First-principles data

We ran r²SCAN+D3(BJ) on orthorhombic ZrSrO3 (No. 62) ([010]–[100] shear strain: +6.75%) and found that its energy relative to the unstrained structure is 18.56 meV per atom and its shearing stress is 6.368 GPa.
We ran r²SCAN+D3(BJ) on trigonal MoTaS3Te (No. 156) ((0001) plane strained biaxially by +1%) and found that its V/N is 20.7 Å^3/atom.
We ran TASK on rhombohedral TiTeHI (No. 160) and found that its electron band mass is 0.95 m0.
When Ruddlesden-Popper SnBa2O4 is calculated with G0W0+BSE, the n(589 nm) with excitonic effects is 2.079.
We ran r2SCAN meta-GGA on orthorhombic Au2MoTa (No. 65) and found that its N(E) within ~0.2 eV of EF is 0.847 states/eV per atom and its average electron speed at the Fermi level is 4.311 10⁵ m/s.
We ran r2SCAN meta-GGA on cubic TlLi (No. 221) and found that its formation energy is -0.25 eV atom⁻¹. Experimentally, TlLi (Pm-3m) has a formation enthalpy of -53.55 kJ/mol, or -0.2775 eV/atom (293 K, quoted from Kubaschewski).
We ran r2SCAN meta-GGA on monoclinic NbInO4 (No. 12) (at the lattice parameters of GaNbO4) and found that its lowest zone-center optical phonon frequency (negative if imaginary) is -74.50 1/cm, its orientationally averaged electronic relative permittivity εr,∞ is 4.130 and its static refractive index n(0) averaged over directions is 2.032.
When orthorhombic SrBa2S3 (No. 71) is calculated with DFT (PBEsol), the formation energy is -2.15 eV atom⁻¹.